Computed values

Formula, Space group, Case, Theory, Remark, Result, experimental value
SrTiSi2O7, Cmcm, -, DFT-r2SCAN, -, lowest optical phonon at the zone centre (negative if imaginary) 72.92 cm⁻¹; mean electronic relative permittivity 3.081; long-wavelength refractive index (mean over directions) 1.755, -
IrRhZnAl, F-43m, -0.8% biaxial strain in the (110) plane, DFT-HSE06, without LO-TO splitting, highest zone-center phonon 326 cm-1, -
Mg3Ti4Al, P4/mmm, -, DFT-PBEsol, -, formation energy 0.1 eV/atom, -
LiO2Cl, Cmcm, at 3 GPa, r²SCAN+D3(BJ), -, lowest optical phonon at the zone centre (negative if imaginary) 46.06 cm⁻¹, -
LaAgPb, P6_3mc, -, optPBE-vdW, -, volume 28 Å³/atom, -
half-Heusler TiCoSb, F-43m, -3% uniaxial strain along [110], optB88-vdW, -, volume 17 Å³/atom, -
Lu5YO9, P31m, -, DFT (LDA), -, calculated band gap 3.8 eV, -
Rb2KInIBr3, Pm, -, PET-OMat-S (machine-learned potential), -, highest zone-centre vibration of the computed cell 114.2 cm⁻¹; energy of mixing from Rb2KInBr4 and Rb2KInI4 in the P2/m structure 7.173 meV/atom, -
SrSbAsO6, P312, on the lattice of BaSbAsO6, rev-vdW-DF2, -, calculated smallest direct gap 3.049 eV, -
cubic Cs2NaAlF6, -, +2% biaxial strain in the (001) plane, DFT-HSE06, -, lowest optical phonon at the zone centre (negative if imaginary) 77.18 cm⁻¹, -
NiSi, C2/m, on the lattice of PtSi, vdW-DF-cx, -, calculated band gap 0.0 eV, "unstrained NiSi (Pnma): band gap 0 eV (a metal, no gap)"
Cs2CN2, C2/m, -, DFT-PBEsol, without LO-TO splitting, highest zone-center phonon 1983 cm-1, -
LaAgOS, Cmme, -, TPSS, -, calculated band gap 1.8 eV, -
MgCuP, P6_3mc, -, DFT-PBEsol, -, hole mass (harmonic mean over directions) 0.201 m_e; shear modulus (Hill average) 44.38 GPa; Young's modulus (Hill average) 115.5 GPa; elastic constant C11 178.2 GPa; elastic constant C12 102.3 GPa, -
half-Heusler TaFeSb, -, +2.4% biaxial strain in the (111) plane, DFT-PBEsol, -, lowest optical phonon at the zone centre (negative if imaginary) 171.9 cm⁻¹; mean lattice thermal conductivity at 300 K 23.41 W/(m K); lattice thermal conductivity across the c axis at 300 K 23.25 W/(m K); lattice thermal conductivity along the c axis at 300 K 23.73 W/(m K); mean lattice thermal conductivity at 300 K with a single isotope of each element 23.59 W/(m K), "unstrained TaFeSb (F-43m): thermal conductivity 8.8 W/(m K) (polycrystal, 295 K, laser flash)"
Pt4S2Se5Te, P3m1, -, r²SCAN+D3(BJ), -, density of states within about 0.4 eV of the Fermi level 0.248 states/eV per atom, -
Y3LuCo4, Cm, at 5 GPa, HSEsol, doubtful: it relaxed to a cell whose proportions differ from the given one's by over 8%, volume 18 Å³/atom, -
TiAl4, R-3m, -, AM05, -, calculated band gap 0.0 eV, -
As3PS6, Pm, -, HSE06+D3(BJ), -, volume 21 Å³/atom, -
LuScTa2O8, C2, -, DFT-r2SCAN, -, formation energy -3.5 eV/atom, -
RbAlPH, P6_3mc, -, HSE06+BSE, -, refractive index at 589 nm with excitons 2.644, -
layered LiCoO2, -, -, DFT (LDA), -, calculated band gap 0.9 eV, -
Tl4GeSb2Te, I-42m, -, WC, -, density of states within about 0.2 eV of the Fermi level 0.101 states/eV per atom, -
SrRh2As2, I4/mmm, +3.6% uniaxial strain along [001], DFT-r2SCAN, -, mean transverse strain -0.916 %, -
Sc5Te, P4/mmm, -, DFT-r2SCAN, -, formation energy -0.4 eV/atom, -
rock-salt AlN, -, +0.5% biaxial strain in the (001) plane, vdW-DF3-opt1, -, volume 8 Å³/atom, unstrained AlN (P63mc): volume 10.43 Å³/atom (diffraction)
ordered Ba0.5Sr0.25Ca0.25S, P2/m, +2.25% uniaxial strain along [100], DFT-HSE06, -, "calculated smallest direct gap 3.135 eV; energy relative to the unstrained cell 3.005 meV/atom; uniaxial stress, positive in tension 1.484 GPa", -
ZnCN2, I-42d, -, DFT-PBEsol, -, calculated smallest direct gap 3.864 eV, -
ReO3-type WO3, -, "+3.6% biaxial strain in the (111) plane, other dimensions held", DFT-r2SCAN, -, calculated smallest direct gap 1.760 eV, "unstrained WO3 (P21/c): smallest direct gap 3.5 eV (direct optical gap, photoelectrochemical)"
RbClF2, R-3m, -, DFT-PBEsol, -, volume 26 Å³/atom, -
GaAlAsSb, Pmc21, +1% biaxial strain in the (100) plane, DFT-r2SCAN, -, volume 26 Å³/atom, -
chalcopyrite ZnSnAs2, -, -, DFT-PBEsol, -, calculated band gap 0.0 eV, band gap 0.7 eV